Q: What does DD-RSH-CAM give for Mg2PN3 [Cmc21]?
A: The calculated bandgap is 6.0 eV.
In the lab, it shows an optical gap of 5.0 eV (at an unstated temperature, by diffuse reflectance spectroscopy).

Q: What does r²SCAN give for a (001)-oriented surface of Pd3Ni3Mo2W [Ama2, orthorhombic] (NM calculation)?
A: The surface energy σ is 2.6 J/m^2.

Q: What does r²SCAN give for Co5GeB2 [I4/mcm, tetragonal]?
A: The shear elastic modulus is 90 GPa and the E is 237 GPa.

Task: estimate the r²SCAN result for Al6ZnSiP8 [P3m1, trigonal].
Answer: E_form -0.6 eV atom⁻¹